| Compound | Space group | Functional | Result | expt. |
|---|---|---|---|---|
| Cu2NiSc3 | Cmmm | DFT (r2SCAN) | length of lattice vector a 4.542 Å; lattice constant b 13.57 Å; cell length c 3.209 Å; theoretical density 5.384 g/cm³; nearest-neighbor distance averaged over all atoms 2.748 Å; minimum first-shell coordination distance d_min of Ni 2.726 Å | - |
| InCu6Ag | P-6m2 | PET-OMAD-S (machine-learned potential) | Hill-averaged shear modulus GH 35.94 GPa; Hill Young's modulus EH 98.75 GPa; elastic modulus C11 172.6 GPa; elastic modulus C12 118.8 GPa; elastic modulus C13 93.95 GPa; elastic modulus C33 218.7 GPa | - |
| HfZrSnS6 | Cm | PET-MAD-S 1.6+D3(BJ) (machine-learned potential) | volume per atom 22.7 A^3/atom | - |
| ThLi2K2O4 | C2/m | DFT (r2SCAN) | softest optical mode frequency at q = 0 (negative if unstable) 86.19 cm-1; average high-frequency dielectric constant 3.018; n_avg (long-wavelength limit, mean over directions) 1.737 | - |
| Na3Au3H4F2 | Cm | DFT (r2SCAN) | ΔEf -0.85 eV atom⁻¹ | - |
| GaNi2Sb | P-6m2 | hybrid DFT (HSE06) | ΔEf -0.31 eV atom⁻¹ | - |
| Rb3CsTe2 | P-4m2 | DFT (PBEsol) | elastic modulus C13 8.41 GPa; elastic modulus C33 20.13 GPa; elastic modulus C44 4.67 GPa; polycrystalline Poisson's ratio ν (Hill average) 0.317; isotropic aggregate VP 2.359 km s⁻¹; transverse acoustic velocity vT in polycrystalline form 1.222 km s⁻¹ | - |
| wurtzite magnesia | P6_3mc | hybrid DFT (HSE06) | computed minimum vertical band gap 5.170 eV | MgO (rock salt, Fm-3m): band gap 7.83 eV |